1. MoSSe [P6_3mc, #186]: DFT (LDA) calculated band gap 0.6 eV [experiment: MoSSe (P3m1): band gap = 1.96 eV (film, 1 layer, 13 K, scanning tunnelling spectroscopy)]
2. CuAgIn2S4 [Ama2, #40]: DFT-HSE06 (remark: doubtful: the step to a band edge, which was taken from another method's bands, may not hold here) calculated band gap 0.0 eV
3. Hf2GeSi3N8 [Pm, #6]: DFT-PBE calculated band gap 2.2 eV
4. GaN, (110) film, about 11 Å thick, with In for the outermost Ga: MS2 calculated band gap 0.3 eV